DFT results

Formula & Symmetry & Method & Volume per atom [Å3/atom] & experiment \\
\hline
In3Al3SbAs4P & Cm & SevenNet-0 (machine-learned potential) & 26.9 & - \\
WK2Br5Cl & I4mm & PET-OMat-S (machine-learned potential) & 32.8 & - \\
ordered In0.5Ga0.5AlSe3 & R3 & DFT (LDA) & 21.4 & - \\
PtHfS2Te2 & Pm & PBE+D3(BJ) & 23.1 & - \\
ordered Zr0.25Hf0.75O2 & C222 & DFT-PBE & 14.3 & - \\
RbBSe3 & P21/c & PET-OMat-S (machine-learned potential) & 29.1 & volume = 26.77 Å³/atom (diffraction) \\
rock-salt SiC & Fm-3m & DFT-PBE & 8.3 & SiC (27-layer polytype, R3m): volume = 10.34 Å³/atom (diffraction) \\
Zr3SnGeC3 & R3m & PET-MAD-S 1.6 (machine-learned potential) & 17.6 & - \\